DFT results

Ba2SnPbS4 (space group P21); PET-OMat-S (machine-learned potential); VRH shear modulus G: 13.54 GPa; Young's modulus (Voigt–Reuss–Hill average): 34.40 GPa; Γ-point frequency of the computational cell's topmost phonon branch: 252.0 cm^-1; enthalpy of mixing ΔH_mix from the P21/c end members BaSnS₂ and BaPbS₂: 1.575 meV atom⁻¹; Hill-averaged Poisson ratio: 0.271; longitudinal sound speed in the polycrystalline material: 2.997 km s⁻¹
Sb2SeTe2 (space group Pm), sheet, 1 layer; HSE06@PBE; computed band-gap energy: 1.05 eV; vs experiment: bulk Sb2SeTe2 (alloy, R-3m): band gap = 0.42 eV (98 K, FTIR)
CoNiAl2 (space group I4/mmm), (100) surface, 6.1 Å film; GGA-PBE; electronic density of states near the Fermi level (within about 0.2 eV): 0.608 states/eV per atom; maximum local spin moment: 0.001 Bohr magnetons
CsCl, (001) film, about 14 Å thick; GGA-PBEsol; lattice constant a: 4.879 Å; ⟨d_NN⟩: 3.409 Å; thickness d from the bottommost to the topmost atom: 10.31 Å
scandium tantalum oxide ScTaO₄ (space group No. 65), W substituting for Ta (W_Ta), in-plane biaxial strain of -3%, (100)-oriented ({110} in the tetragonal setting), 1 of 4 sites doped; GGA-PBEsol (remark: doubtful); substitution energy E_sub: 3.10 eV
Bi3SbSe3Te3, Sn substituting for Bi (site 1 of 3) in a sheet, 1 in 6; PBE+D3 (remark: doubtful); work function φ: 5.31 eV
SiGe₃ (space group No. 160); PET-MAD-S 1.6 (machine-learned potential); volume per atom: 22.1 Å^3/atom
InLiRbCsCl₆ (space group No. 216); GGA-PBEsol; D_calc: 3.503 g/cc; ⟨d_NN⟩: 2.737 Å; lattice constant a: 10.16 Å; average distance d_avg from Rb to the 12 nearest atoms: 3.592 Å; average distance d_avg from Cs to the 12 nearest atoms: 3.592 Å
hafnium tin oxide HfSnO₄ (space group No. 65), (100) facet, film thickness 6.8 Å; GGA-PBEsol; ionisation energy: 7.73 eV
tin oxide SnO₂ (space group No. 87); GGA-PBE; computed band-gap energy: 1.67 eV; vs experiment: SnO2 (rutile, P42/mnm): band gap = 3.7 eV
BiScTe3 (space group Cm); PET-MAD-S 1.6+D3(BJ) (machine-learned potential); volume per atom: 31.9 Å^3/atom
Ta-W-Mo compound TaW₂Mo₂ (space group No. 139); GGA-PBE; volume per atom: 16.3 Å^3/atom
Th-Pd-Sn compound ThPdSn (space group No. 216), (110) facet, film thickness 11.9 Å; r²SCAN; work function φ: 3.50 eV
lanthanum yttrium telluride LaYTe₆ (space group No. 38), two-dimensional crystal, 1 layer thick; PBE+D3(BJ); ⟨d_NN⟩: 3.128 Å; thickness d from the bottommost to the topmost atom: 9.261 Å; lattice constant a: 4.330 Å
Ga₃InB₂P₆ (space group No. 156), Al substituting for Ga (Al_Ga) (site 2 of 3), sublattice concentration 1/9; GGA-PBEsol; lattice constant a: 3.655 Å; length of lattice vector c: 18.57 Å; average distance from the impurity site to the 4 nearest atoms: 2.309 Å; change in cell volume per atom: 0.145 %
silver copper aluminum oxide AgCuAl₂O₄ (space group No. 187); SevenNet-l3i5 (machine-learned potential); K_0: 157 GPa
NaGeN(11-20) surface (space group No. 186), film thickness 6.2 Å; GGA-PBE; ionisation energy: 3.23 eV
In2Te5 (space group Cmc21), sheet, 2 layers; r2SCAN+D3(BJ); ionisation energy: 5.16 eV
SnSi₃Ge₄ (space group No. 215), Ga substituting for Si (Ga_Si), sublattice concentration 1/12; GGA-PBEsol; computed occupied-unoccupied gap: 0.000 eV
lithium indium oxide LiInO₂ (space group No. 141), (110) facet, film thickness 7.7 Å; TPSS; ionisation energy: 5.15 eV
Pb₂SSe(100) surface (space group No. 129), film thickness 6.4 Å; TPSS; computed band-gap energy: 0.79 eV; vs experiment: bulk PbS0.5Se0.5 (alloy, Fm-3m): band gap = 0.33 eV (300 K)
rocksalt PbTe(001) surface (space group No. 225), film thickness 16.1 Å; GGA-PBEsol; electron affinity χ: 3.84 eV; vs experiment: PbTe (Fm-3m): electron affinity = 4.6 eV (photoemission)
hexagonal FeGe (space group P6/mmm), (10-10) surface, 5.7 Å film; GGA-PBE; magnetic moment per atom: 0.92 μ_B/atom
mercury zinc sulfide HgZnS₂ (space group No. 156), (11-20) facet, film thickness 8.0 Å; GGA-PBE; ionisation energy: 5.95 eV
chalcopyrite CuGaSe2 (space group I-42d), (110) surface, 7.9 Å film; PBE+D3(BJ) (remark: doubtful: it includes the strain energy of another functional's geometry); surface formation energy: 0.59 J/m²
Si₃C (space group No. 12); GGA-PBE; electronic density of states near the Fermi level (within about 0.4 eV): 0.136 states/eV per atom
niobium tungsten sulfide NbWS₄ (space group No. 8), two-dimensional crystal, 1 layer thick; PBE+rVV10L (remark: doubtful: it includes the strain energy of another functional's geometry); formation energy from the elements: -0.92 eV/atom
zirconium titanium carbide Zr₄TiC₅ (space group No. 12), (100) facet, film thickness 9.5 Å; PW91; work function φ: 2.95 eV
scandium aluminum nitride Sc₃Al₂N₅ (space group No. 71), (010) facet, film thickness 8.9 Å; GGA-PBE; ionisation energy: 3.87 eV
indium gallium sulfide InGaS₃ (space group No. 155), (10-10) facet, film thickness 3.7 Å; PBE+D4; electron affinity χ: 4.40 eV
Fe-Mn-Co-Pt compound Fe₄Mn₂CoPt (space group No. 123); GGA-PBE; volume per atom: 12.3 Å^3/atom
magnesium zinc oxide Mg₂ZnO₃ (space group No. 71), (001) facet, film thickness 4.5 Å; LDA; electron affinity χ: 3.89 eV